Simulation summary

Formula, Symmetry, Case, experiment, Theory, Remark, Result
ordered W0.5Mo0.5Se2, -, "sheet, under an in-plane biaxial strain of -2%", -, HSE06, -, calculated minimum direct band gap 2.057 eV
Mo4Cr2NbHf, P4/mmm, uniaxially strained by +2% along [001], -, r2SCAN, -, V/N 15 A^3/atom
ordered In0.25Ga0.75P, Cm, -, -, r2SCAN, -, calculated minimum direct band gap 1.471 eV
ordered In0.5Al0.5P, R3m, P = 8 GPa, "In0.5Al0.5P (alloy, F-43m): smallest direct gap = 2.61 eV (film, 6e+17 carriers per cm³, p-type cladding layer in laser structure, photoreflectance)", PBE0@PBE, -, calculated electronic band gap 2.5 eV
IrMoSiGe, Pmm2, P = 9 GPa, -, LDA, -, calculated electronic band gap 0.0 eV
VTiHf2O8, P2, uniaxially strained by +1.2% along [010], -, PBEsol, -, V/N 12 A^3/atom
NiAs, P6_3/mmc, at the lattice parameters of MnAs, -, rVV10, -, D(E) averaged from about 0.2 eV below to about 0.2 eV above E_F 0.593 states/eV per atom; ⟨v_F⟩ 5.550 10⁵ m/s; maximum local spin moment 0.000 Bohr magnetons
MgZn3O4, P3m1, -2.4% biaxial strain in the (0001) plane, -, rigid-ion Morse (force field), -, V/N 12 A^3/atom
Pb2TaBa3O9, P4/mmm, -, -, PBE, -, D(E) averaged from about 0.4 eV below to about 0.4 eV above E_F 0.067 states/eV per atom
FeCoAgPb, F-43m, at 6 GPa, -, PBE, -, ⟨v_F⟩ 3.520 10⁵ m/s; maximum local spin moment 2.872 Bohr magnetons
Mg4Zn3O7, R-3m, +1.2% biaxial strain in the (0001) plane, -, r2SCAN, -, perpendicular strain ε_⊥ along the (0001) normal -0.644 %
Fe4Ni, Fmmm, -0.5% biaxial strain in the (001) plane, -, EAM (force field), -, V/N 11 A^3/atom
ZrAl2PbO6, P4/mmm, -, -, PET-OMAD-S (machine-learned potential), -, V/N 10 A^3/atom
fct PtCo, -, -, volume = 13.34 Å³/atom (diffraction), PBEsol, -, V/N 13 A^3/atom
SnZnMgSiO6, R3, -, -, LDA, -, calculated minimum direct band gap 2.627 eV
Cu3Mg2O5, I-4m2, -, -, PBEsol, -, mass density 4.646 g/cc; mean distance to the closest neighbouring atom 1.943 Å; a-axis length 3.237 Å; length of lattice vector c 21.79 Å; avg. NN distance at the Cu site (4 neighbors) 1.938 Å
Co3Pt3Fe2, P4mm, "(001) biaxial strain, ε = +2.4%", -, PBEsol, -, D(E) averaged from about 0.2 eV below to about 0.2 eV above E_F 0.929 states/eV per atom; spin polarization P close to the Fermi level -45.64 %; maximum local spin moment 2.930 Bohr magnetons; mean biaxial stress (tension positive) 5.878 GPa
ZrYCl2, -, sheet, -, r2SCAN, without LO-TO splitting, highest Γ-point phonon frequency 300 cm^-1
SnGeSi2O8, Pm, "(001) biaxial strain, ε = +0.75%", -, SevenNet-l3i5+D3(BJ) (machine-learned potential), -, V/N 9 A^3/atom
Cd7S4Se3, R3m, -, -, Stillinger-Weber (force field), -, V/N 26 A^3/atom
Ga2NP, Cm, uniaxially strained by +2% along [100], -, PET-OMat-S (machine-learned potential), -, strain-induced change in total energy 3.292 meV per atom; uniaxial normal stress (compression negative) 3.231 GPa
ordered Ga0.5Al0.5N, P3m1, -, -, PBEsol, -, electron band mass 0.25 m_0
AgScO2, R-3m, -, "a = 3.211, c = 18.538 Å (3-layer polytype, powder)", LDA, -, mass density 6.463 g/cc; mean distance to the closest neighbouring atom 2.197 Å; a-axis length 3.148 Å; length of lattice vector c 16.61 Å; avg. NN distance at the Ag site (6 neighbors) 2.507 Å
Ga2InAs3, Imm2, "(010) biaxial strain, ε = -0.5%", -, PBEsol, -, maximum distance from As to its first-shell neighbors 2.629 Å; perpendicular strain ε_⊥ along the (010) normal 0.302 %
Bi2O2Se, I4/mmm, uniaxially strained by +1.5% along [001], -, HSE06@PBE, -, calculated minimum direct band gap 2.270 eV
ordered Ga0.75Al0.25Sb, Amm2, P = 1.5 GPa, -, GLLB-SC, -, harmonic mean of the directional hole effective masses 0.095 m_0
ordered Si0.5Ge0.5O2, P2_1/c, "(001) biaxial strain, ε = +0.75%", -, PBE, -, harmonic mean of the directional hole effective masses 1.356 m_0; strain-induced change in total energy 1.153 meV per atom; mean biaxial stress (tension positive) 3.099 GPa
TiZrPb2O6, Cm, -, -, vdW-DF2, -, V/N 15 A^3/atom
MoW2S3Se3, -, "sheet, +3.6% in-plane uniaxial strain perpendicular to the shortest lattice vector, other dimensions fixed", -, r2SCAN, -, strain-induced change in total energy 15.21 meV per atom; uniaxial membrane stress (negative in compression) 4.355 N/m
ordered In0.5Al0.5N, P3m1, uniaxially strained by -0.75% along [0001], "In0.5Al0.5N (alloy, wurtzite, P63mc): optical gap = 2.56 eV (film, sputtered on sapphire, degenerate n-type 10^20-10^21 cm-3, Burstein-Moss shifted)", GW (G0W0 from PBE), -, calculated electronic band gap 1.8 eV
Zr4CN3, Pm-3m, -, -, PBEsol, -, mass density 7.222 g/cc; mean distance to the closest neighbouring atom 2.292 Å; a-axis length 4.584 Å; avg. NN distance at the Zr site (6 neighbors) 2.292 Å
ZrSiO4, Cmmm, -, "ZrSiO4 (body-centred tetragonal, I41/amd): band gap = 6.5 eV (approximate)", HSE06@PBE, -, calculated electronic band gap 3.4 eV